SrB2PtO6 (R-3), at 4 GPa by r2SCAN meta-GGA -> static permittivity 8
KGaSe2 (C2/c) by WC -> volume 29 Å³/atom
ordered LiIn0.5Al0.5Se2 (I-42m) by mBEEF (remark: doubtful: it includes the strain energy of another functional's geometry) -> energy of formation -1.1 eV/atom
In5B2Sb3As4 (R3m) by PET-OMAD-S (machine-learned potential) -> lowest optical phonon at the zone centre (negative if imaginary) 19.48 cm⁻¹
GaTaO4 (Cmmm) by r2SCAN meta-GGA (remark: doubtful) -> mean lattice thermal conductivity at 300 K 15.90 W/(m K), mean lattice thermal conductivity at 300 K with a single isotope of each element 15.94 W/(m K)
SiC (P4_2/mnm), -0.8% biaxial strain in the (001) plane by HSE06 hybrid DFT -> theoretical band gap 3.0 eV; vs lab value: unstrained SiC (α (wurtzite), P63mc): band gap 3.3 eV (indirect)
Ga3NP2 (I-4m2), -3% uniaxial strain along [001] by HSE06 hybrid DFT -> theoretical band gap 1.3 eV
W3Pd (Pm-3n) by PET-OMat-S (machine-learned potential) -> lowest optical phonon at the zone centre (negative if imaginary) 69.62 cm⁻¹
TiMnRu2 (P4/mmm) by DFT (PBEsol) -> energy of formation -0.3 eV/atom
NbZn2Ag (P4/mmm) by PET-OMAD-S (machine-learned potential) -> shear modulus (Hill average) 53.19 GPa, Young's modulus (Hill average) 140.4 GPa, elastic constant C11 197.2 GPa, elastic constant C12 101.7 GPa, elastic constant C13 99.96 GPa, elastic constant C33 175.1 GPa
Mo4Ir3Pt (Fmm2) by DFT (PBEsol) -> density of states within about 0.2 eV of the Fermi level 0.573 states/eV per atom, shear modulus (Hill average) 193.3 GPa, Young's modulus (Hill average) 485.8 GPa, Poisson's ratio (Hill average) 0.256, longitudinal speed of sound in a polycrystal 5.991 km/s, transverse speed of sound in a polycrystal 3.429 km/s
GeO2 (C2/c) by DFT (PBEsol) -> static permittivity 8; vs lab value: GeO2 (phase not stated): static permittivity 7.44 (in the basal plane, 298 K, infrared)
1T-TaTe2 (P-3m1) by vdW-DF-cx -> volume 26 Å³/atom; vs lab value: TaTe2 (C2/m): volume 26.32 Å³/atom (diffraction)
Y3ScS4 (Pm-3m) by revTPSS -> volume 20 Å³/atom
Ca6Se3O2 (C2/m), -0.5% biaxial strain in the (001) plane by DFT (PBEsol) (remark: without LO-TO splitting) -> top optical phonon 305 cm-1
ordered Mg0.25Cd0.25Zn0.5S (P-42m) by r2SCAN meta-GGA -> hole mass (harmonic mean over directions) 0.479 m_e
PtTeSe (Pmn21) by MACE-MPA-0 (machine-learned potential) -> volume 24 Å³/atom
Cu3Ir (I4/mmm) by DFT (PBEsol) -> density of states within about 0.2 eV of the Fermi level 0.815 states/eV per atom, mean Fermi velocity 2.336 10⁵ m/s, shear modulus (Hill average) 62.71 GPa, Young's modulus (Hill average) 171.5 GPa, elastic constant C11 252.7 GPa, elastic constant C12 198.8 GPa
ordered Ba0.25Sr0.25Ca0.5O2 (C2/m) by r2SCAN meta-GGA -> theoretical band gap 3.0 eV
Ga4Al2SbAs5 (C2) by HSE06 hybrid DFT -> theoretical band gap 0.0 eV
WSi3C4 (Amm2), -3% biaxial strain in the (001) plane by rSCAN -> density of states within about 0.2 eV of the Fermi level 0.198 states/eV per atom
Pb5S3Se2 (R-3m) by HSE06 hybrid DFT -> theoretical smallest direct gap 0.803 eV
Sc2Co3PtAg2 (Fmmm) by r2SCAN meta-GGA -> energy of formation -0.2 eV/atom
ordered In0.5Ga0.5P0.5As0.5 (R3m), -1.5% biaxial strain in the (0001) plane by r2SCAN meta-GGA -> lowest optical phonon at the zone centre (negative if imaginary) 42.84 cm⁻¹
Ti3InN (Pm-3m), +2% biaxial strain in the (001) plane, other dimensions held by PET-OMat-S (machine-learned potential) -> energy relative to the unstrained cell 10.13 meV/atom, mean in-plane stress, positive in tension 5.299 GPa
ordered HgS0.5Se0.25Te0.25 (R3m) by DFT (PBEsol) -> volume 28 Å³/atom
Ti2Mo2C3 (C2/m), +0.75% biaxial strain in the (001) plane by r2SCAN meta-GGA (remark: without LO-TO splitting) -> top optical phonon 722 cm-1
YCuAl (P-62m) by rev-vdW-DF2 -> energy of formation -0.5 eV/atom
InGa3BSb5 (R3m) by DFT (PBEsol) -> density of states within about 0.2 eV of the Fermi level 0.068 states/eV per atom
CsNaZnS2 (C2/c) by HSE06 hybrid DFT -> lowest optical phonon at the zone centre (negative if imaginary) 31.72 cm⁻¹
NbCoNiSi2 (I-4m2) by HSE06 hybrid DFT (remark: doubtful) -> bulk modulus 195 GPa
Y3Zr (Pm-3m) by SOGGA -> lowest optical phonon at the zone centre (negative if imaginary) 111.8 cm⁻¹